First-principles data

Q: What does r2SCAN+rVV10 give for Sc6AlN7 in Immm (biaxially strained by -1.6% in the (001) plane)?
A: The V/N is 10.6 A^3/atom.

Task: estimate the PBEsol result for Rb2AuCuSe2 in C2/m.
Answer: V/N 33.5 A^3/atom

Task: estimate the r2SCAN result for NaLiBe2P2 in P-3m1.
Answer: V/N 15.5 A^3/atom

Q: What does PET-OMAD-S (machine-learned potential) give for CdIn2SiO6 in R-3?
A: The V/N is 11.4 A^3/atom.

Q: What does PBEsol give for Ga5AlP2Sb4 in P3m1?
A: The V/N is 25.7 A^3/atom.

Task: estimate the PET-OMat-S (machine-learned potential) result for Hf2Sn in I4/mmm.
Answer: V/N 22.0 A^3/atom

Q: What does HSE06 give for Cr4Ru in I4/m (biaxially strained by -2% in the (001) plane)?
A: The V/N is 11.3 A^3/atom.

Task: estimate the r2SCAN result for CsKYInCl6 in R3.
Answer: V/N 34.2 A^3/atom

Q: What does MACE-MPA-0 (machine-learned potential) give for Sr4Au4As3P in Imm2 (biaxially strained by -1% in the (001) plane)?
A: The V/N is 26.1 A^3/atom.

Task: estimate the PBEsol result for RbNaTl2Si2 in P4mm.
Answer: V/N 28.9 A^3/atom

Q: What does PBEsol give for KCs2F3 in I4/mmm?
A: The V/N is 30.9 A^3/atom.

Q: What does HSE06 give for Ag6Au2TeSe3 in R3?
A: The V/N is 23.4 A^3/atom.

Q: What does vdW-DF give for ScMo5 in Cmmm?
A: The V/N is 16.9 A^3/atom.

Task: estimate the PBEsol result for Pd5In in P2/m (remark: doubtful: it relaxed to a cell whose proportions differ from the given one's by over 8%).
Answer: V/N 15.2 A^3/atom

Q: What does PET-OMat-S (machine-learned potential) give for MgYInCu in F-43m?
A: The V/N is 21.3 A^3/atom.

Task: estimate the HSE06 result for Ga2NSb in Pmc21 (under 2 GPa).
Answer: V/N 18.3 A^3/atom

Q: What does HSE06 give for Zr2Ge in P4/nmm?
A: The V/N is 20.0 A^3/atom.

Q: What does r2SCAN give for CrMn2Ni in Fm-3m (biaxially strained by +1.2% in the (001) plane)?
A: The V/N is 13.9 A^3/atom.

In experiments on unstrained ZnO (P63mc), the volume is 11.90 Å³/atom (293 K, diffraction).
Task: estimate the HSE06 result for zinc blende ZnO ([001] axis strained uniaxially by +1.2%).
Answer: V/N 12.0 A^3/atom

Task: estimate the rVV10 result for 1T-niobium disulfide in P-3m1.
Answer: V/N 19.9 A^3/atom

Task: estimate the HSE06 result for MgScCu2 in Fm-3m.
Answer: V/N 16.4 A^3/atom

Q: What does vdW-DF2 give for ScAuSe2 in R-3m?
A: The V/N is 28.9 A^3/atom.

Task: estimate the PBEsol result for Ta4CN in C2/m.
Answer: V/N 13.4 A^3/atom

Q: What does LDA give for AgInCl3Br in P1?
A: The V/N is 27.1 A^3/atom.

Q: What does PET-OMAD-S (machine-learned potential) give for Al6N2P2SbAs in P1?
A: The V/N is 17.7 A^3/atom.

As measured, NaCdAs (Pnma) has a volume of 22.71 Å³/atom (diffraction).
Q: What does PET-MAD-S 1.6 (machine-learned potential) give for NaCdAs in P-6m2?
A: The V/N is 26.2 A^3/atom.

Task: estimate the HISS result for BaY2O3 in C2/m.
Answer: V/N 15.8 A^3/atom

Task: estimate the TPSS result for Ti3Mo2WGe2Si in Amm2.
Answer: V/N 15.3 A^3/atom

Q: What does HSE06 give for Ga4Al2N5Sb in P3m1?
A: The V/N is 13.6 A^3/atom.

Q: What does MACE-MPA-0 (machine-learned potential) give for Sc3PdNi2 in P4/mmm?
A: The V/N is 16.7 A^3/atom.

As measured, unstrained SnO2 (P42/mnm) has a volume of 11.92 Å³/atom (diffraction).
Q: What does LDA give for rutile tin dioxide in P42/mnm ([001] axis strained uniaxially by +2.4%)?
A: The V/N is 12.0 A^3/atom.

Task: estimate the MACE-MPA-0 (machine-learned potential) result for PdZnAs in F-43m.
Answer: V/N 17.8 A^3/atom